formula	symmetry	system	functional	calculated energy band gap [eV]	observed
La2SrH4O2	I4/mmm	-	HSE	2.6	-
CsZnPSe4	I222	-	HSE	2.8	-
LaI3	P63/m	-	DD-r²SCANH with spin-orbit coupling	3.5	LaI3 (Cmcm): band gap 3.3 eV
MgRbSF	I-4m2	-	HSE	3.7	-
Ga4ZnFeSc	P4/mmm	-	r²SCAN	0.0	-
LiPd	P-6m2	-	r²SCAN	0.0	-
K2Te3	Immm	-	r²SCAN	0.9	-
Al2LiKS4	I-4	-	GGA-PBEsol	3.4	-
Ta3Li2S6	C2/m	spin-paired calculation	optB86b-vdW	0.0	-
full-Heusler GaTiRu2	-	-	r²SCAN	0.0	-
elpasolite ScNaK2F6	-	-	HSE	9.3	-
AuNaTe	P63/mmc	-	HSE06 with spin-orbit coupling	0.0	-